{"formula": "hexagonal La₃PdGa₅", "sg": "P-62m", "xc": "PET-OMat-S (machine-learned potential)", "frequency of the lowest Γ-point optical mode (negative values denote imaginary frequencies) [cm^-1]": 68.30}
{"formula": "Nb3HfO8", "sg": "Pmmm", "case": "-1% uniaxial strain along [100]", "xc": "r2SCAN", "d_max from Hf to its first coordination shell [Å]": 2.066, "mean transverse strain ε_trans [%]": 0.332}
{"formula": "TaNbO5", "sg": "Pm", "xc": "HSE06", "calculated smallest valence-to-conduction band gap at the same k-point [eV]": 3.617}
{"formula": "monoclinic C₂₀H₂₈Br₂O₄", "sg": "P2₁/c", "case": "at 2 GPa", "xc": "rVV10", "remark": "doubtful: two programs disagree under rVV10", "CBM effective mass [m₀]": 7.74}
{"formula": "Ge6SnSe8", "sg": "R-3", "xc": "r2SCAN+rVV10", "E_f [eV per atom]": -0.20}
{"formula": "Cr2Se2ClI", "sg": "Pmm2", "case": "+3% biaxial strain in the (001) plane, other dimensions held", "xc": "HSE12s", "maximum local spin moment [μB]": 3.240}
{"formula": "orthorhombic WMoIr₂Ru₄", "sg": "Amm2", "xc": "PET-OMat-S (machine-learned potential)", "G_H [GPa]": 164.3, "Hill Young's modulus E_H [GPa]": 415.6, "Poisson's ratio (Voigt–Reuss–Hill average)": 0.265, "longitudinal wave velocity of the polycrystalline aggregate [km/s]": 5.771, "polycrystalline shear wave velocity [km/s]": 3.265, "Θ_D (elastic) [K]": 444.5}
{"formula": "Fe6CoPt2Ni3", "sg": "P4mm", "xc": "vdW-DF2", "remark": "doubtful: it includes the strain energy of another functional's geometry", "E_f [eV per atom]": 0.05}
{"formula": "Ti3O", "sg": "P-31c", "xc": "r2SCAN", "volume per atom [Å³ per atom]": 13.6, "experiment": "volume 13.72 Å³/atom (diffraction)"}
{"formula": "tetragonal Ca₂Au₁₀AlGa", "sg": "P-4m2", "xc": "PBEsol", "volume per atom [Å³ per atom]": 18.5}
{"formula": "rhombohedral LiNaPb₂Cl₆", "sg": "R3", "xc": "LDA", "E_f [eV per atom]": -1.56}
{"formula": "trigonal SrY₂S₃", "sg": "P-3m1", "case": "initial structure: P-3m1, variant 2", "xc": "HSE06", "calculated band gap E_g [eV]": 0.00}
{"formula": "scheelite-type CaMoO4", "sg": "I41/a", "case": "+1.6% biaxial strain in the (100) plane", "xc": "HSE06", "unit-cell parameter c [Å]": 11.65, "crystal density [g/cm3]": 4.129, "nearest-neighbor distance averaged over all atoms [Å]": 1.885, "d_min(Ca–first shell) [Å]": 2.483, "d_max from Ca to its first coordination shell [Å]": 2.509, "ε_⊥ (normal to the (100) plane) [%]": -1.223, "experiment": "unstrained CaMoO4 (I41/a): a = 5.23, c = 11.44 Å; unstrained CaMoO4 (powellite, I41/a): density 4.23 g/cm³"}
{"formula": "B2 TiPd", "case": "at 7.5 GPa", "xc": "r2SCAN-L", "density of states within about 0.2 eV of the Fermi energy [states/eV per atom]": 1.549, "average Fermi velocity [10⁵ m/s]": 3.553}
{"formula": "tetragonal ZrVCu₂Sn₄", "sg": "P4mm", "xc": "r2SCAN", "density of states within about 0.2 eV of the Fermi energy [states/eV per atom]": 0.353, "G_H [GPa]": 44.33, "Hill Young's modulus E_H [GPa]": 116.5, "elastic modulus C11 [GPa]": 170.1, "elastic modulus C12 [GPa]": 81.00, "elastic modulus C13 [GPa]": 72.97}
{"formula": "B2 rhodium aluminide", "xc": "PBEsol", "density of states within about 0.2 eV of the Fermi energy [states/eV per atom]": 0.305, "average Fermi velocity [10⁵ m/s]": 5.302}
{"formula": "Sc2CO", "sg": "R-3m", "xc": "r2SCAN", "crystal density [g/cm3]": 3.590, "nearest-neighbor distance averaged over all atoms [Å]": 2.176, "lattice parameter along the a axis [Å]": 3.363, "unit-cell parameter c [Å]": 33.41, "average distance from the Sc site to its first coordination shell [Å]": 2.250}
{"formula": "trigonal Bi₄SeS", "sg": "P-3m1", "xc": "LDA", "density of states within about 0.4 eV of the Fermi energy [states/eV per atom]": 0.490}
{"formula": "tetragonal CaHfPb₂O₆", "sg": "P4mm", "xc": "LDA+U", "volume per atom [Å³ per atom]": 14.3}
{"formula": "Mn4N", "sg": "Pm-3m", "case": "+0.8% uniaxial strain along [111]", "xc": "LDA", "magnetization M [μ_B/atom]": 0.33, "experiment": "unstrained Mn4N (Pm-3m): saturation moment per atom 0.2 μB (0 K)"}
{"formula": "tetragonal Sr₂ScPt₄Ga₃", "sg": "P-4m2", "xc": "LDA", "volume per atom [Å³ per atom]": 19.2}
{"formula": "FePd3Ni4", "sg": "Immm", "xc": "PBEsol", "magnetization M [μ_B/atom]": 0.85}
{"formula": "tetragonal NbW₇", "sg": "P4/mmm", "xc": "HISS+SOC", "density of states within about 0.2 eV of the Fermi energy [states/eV per atom]": 0.217}
{"formula": "inverse Heusler Mn₂CoAl", "sg": "F-43m", "xc": "PBEsol", "remark": "doubtful", "lattice parameter along the a axis [Å]": 5.646, "crystal density [g/cm3]": 7.227, "nearest-neighbor distance averaged over all atoms [Å]": 2.445, "experiment": "a = 5.839 Å (inverse Heusler, arc-melted)"}